Ru4Ge3Si (R3), -1% biaxial strain in the (0001) plane
functional: DFT (PBE)
a-axis lattice constant: 6.830 Å
cell length c: 8.381 Å
density: 9.568 g/cm^3
nearest-neighbor distance averaged over all atoms: 2.444 Å
minimum first-shell distance around Si: 2.432 Å
largest Si–ligand distance in the first coordination shell: 2.446 Å

Ga4TeSeS2 (Fmm2), -1.5% uniaxial strain along [001]
functional: r2SCAN meta-GGA
a-axis lattice constant: 6.262 Å
unit-cell parameter b: 10.96 Å
cell length c: 11.36 Å
density: 4.682 g/cm^3
nearest-neighbor distance averaged over all atoms: 2.535 Å
minimum first-shell distance around S: 2.305 Å

Te₁₁Se (No. 5), (001) in-plane biaxial strain of -1%
functional: DFT (PBEsol)
a-axis lattice constant: 14.80 Å
unit-cell parameter b: 8.681 Å
cell length c: 5.845 Å
density: 6.561 g/cm^3
nearest-neighbor distance averaged over all atoms: 2.837 Å
minimum first-shell distance around Te: 2.694 Å

NiZnSe₂ (No. 166)
functional: DFT (PBE)
a-axis lattice constant: 3.631 Å
cell length c: 18.28 Å
density: 6.732 g/cm^3
nearest-neighbor distance averaged over all atoms: 2.543 Å
minimum first-shell distance around Zn: 2.700 Å
largest Zn–ligand distance in the first coordination shell: 2.700 Å

Cu₂Ag₅In₃ (No. 6)
functional: DFT (PBE)
a-axis lattice constant: 6.648 Å
unit-cell parameter b: 3.136 Å
cell length c: 9.391 Å
density: 8.739 g/cm^3
nearest-neighbor distance averaged over all atoms: 2.760 Å
interaxial angle β in the conventional cell: 101.2 deg

WVSe₄ (No. 187), -1.5% [11̄00] uniaxial strain
functional: PBE+D3(BJ)
a-axis lattice constant: 3.251 Å
cell length c: 12.58 Å
density: 7.868 g/cm^3
nearest-neighbor distance averaged over all atoms: 2.496 Å
minimum first-shell distance around Se: 2.467 Å
largest Se–ligand distance in the first coordination shell: 2.537 Å

ordered PtGe₀.₅Si₀.₅ (No. 26)
functional: DFT (PBEsol)
a-axis lattice constant: 3.652 Å
unit-cell parameter b: 6.030 Å
cell length c: 5.661 Å
density: 13.07 g/cm^3
nearest-neighbor distance averaged over all atoms: 2.441 Å
minimum first-shell distance around Pt: 2.404 Å

LiTi₃S₆ (No. 164)
functional: PBE+D3(BJ)
a-axis lattice constant: 3.366 Å
cell length c: 17.15 Å
density: 3.384 g/cm^3
nearest-neighbor distance averaged over all atoms: 2.422 Å
minimum first-shell distance around Li: 2.495 Å
largest Li–ligand distance in the first coordination shell: 2.495 Å

MnNiP2S6 (C2), +2.4% biaxial strain in the (001) plane
functional: rev-vdW-DF2
a-axis lattice constant: 6.024 Å
unit-cell parameter b: 10.45 Å
cell length c: 6.564 Å
density: 3.103 g/cm^3
nearest-neighbor distance averaged over all atoms: 2.153 Å
minimum first-shell distance around S: 2.060 Å

ordered Cd₀.₅Zn₂.₅Sb₂ (No. 111)
functional: DFT (PBEsol)
a-axis lattice constant: 6.450 Å
cell length c: 6.084 Å
density: 6.077 g/cm^3
nearest-neighbor distance averaged over all atoms: 2.706 Å

LuBa₂Cu₃O₆ (No. 123), (110) in-plane biaxial strain of -1%
functional: r2SCAN meta-GGA
a-axis lattice constant: 3.814 Å
cell length c: 11.81 Å
density: 7.116 g/cm^3
nearest-neighbor distance averaged over all atoms: 2.056 Å
minimum first-shell distance around Cu: 1.792 Å
largest Cu–ligand distance in the first coordination shell: 1.915 Å
measured: unstrained LuBa2Cu3O6 (P4/mmm): a = 3.84, c = 11.841 Å (diffraction)

Eu₂InGaO₅ (No. 46)
functional: PBE+U
a-axis lattice constant: 15.31 Å
unit-cell parameter b: 6.097 Å
cell length c: 5.821 Å

orthorhombic MgSiN₂ (No. 33), +1% [100] uniaxial strain
functional: DFT (PBE)
a-axis lattice constant: 5.362 Å
unit-cell parameter b: 6.467 Å
cell length c: 5.023 Å
density: 3.066 g/cm^3
nearest-neighbor distance averaged over all atoms: 1.837 Å
minimum first-shell distance around N: 1.745 Å
measured: MgSiN2 (Pna21): a = 5.272, b = 6.473, c = 4.986 Å (300 K, time-of-flight neutron powder diffraction, on the paper's own axes); unstrained MgSiN2 (Pna21): density 3140 kg/m³ (ceramic, 300 K)

tetragonal BaNi₂As₂ (No. 139)
functional: DFT (PBE)
a-axis lattice constant: 4.152 Å
cell length c: 11.89 Å
density: 6.552 g/cm^3
nearest-neighbor distance averaged over all atoms: 2.586 Å
minimum first-shell distance around As: 2.367 Å
largest As–ligand distance in the first coordination shell: 2.367 Å
measured: a = 4.141, c = 11.642 Å (single crystal, 295 K, single-crystal X-ray diffraction)

GaAl₅N₆ (No. 157), (112̄0) in-plane biaxial strain of +2%
functional: DFT (PBE)
a-axis lattice constant: 5.509 Å
cell length c: 5.163 Å
density: 3.590 g/cm^3
nearest-neighbor distance averaged over all atoms: 1.915 Å
minimum first-shell distance around N: 1.902 Å
largest N–ligand distance in the first coordination shell: 2.010 Å

In6P2As3Sb (P3m1), +3% biaxial strain in the (0001) plane
functional: r2SCAN meta-GGA
a-axis lattice constant: 4.097 Å
cell length c: 19.63 Å
density: 6.388 g/cm^3
nearest-neighbor distance averaged over all atoms: 2.814 Å
minimum first-shell distance around Sb: 3.079 Å
largest Sb–ligand distance in the first coordination shell: 3.121 Å